hexagonal CsCdBr3: theory against experiment

Formation energy: calculated: HSE06+D3 -1.45 eV/atom; PBE -1.371 eV/atom; HSEsol -1.419 eV/atom; SevenNet-l3i5+D3(BJ) (machine-learned potential) -1.485 eV/atom; HSE06 -1.47 eV/atom; r2SCAN -1.605 eV/atom; PBEsol -1.41 eV/atom; SOGGA -1.38 eV/atom; r2SCAN+U -1.5 eV/atom; r2SCAN+rVV10 -1.498 eV/atom; PET-OMat-S (machine-learned potential) -1.413 eV/atom; PET-MAD-S 1.6+D3(BJ) (machine-learned potential) -1.68 eV/atom; PET-MAD-S 1.6 (machine-learned potential) -1.62 eV/atom | lab: -743 kJ/mol, or -1.54 eV/atom (formation enthalpy, powder, 298.1 K, solution calorimetry)
Lattice constant a: calculated: PBEsol 7.619 Å; PBE 7.894 Å; HSE06 7.843 Å; r2SCAN 7.753 Å | lab: 7.68 Å (RbNiCl3 type, X-ray diffraction)
Density: calculated: r2SCAN+U 4.56 g/cm³; r2SCAN+rVV10 4.79 g/cm³; r2SCAN 4.57 g/cm³; PBE 4.313 g/cm³; HSE06 4.38 g/cm³; HSE06+D3 4.82 g/cm³; HSEsol 4.71 g/cm³; PBEsol 4.779 g/cm³ | lab: 4.77 g/cm³ (hexagonal)
Lattice thermal conductivity at 300 K: calculated: Slack's formula on r2SCAN+rVV10's elastic constants 0.2 W/(m K) | lab: 0.3 W/(m K) (thermal conductivity, hexagonal, 298 K)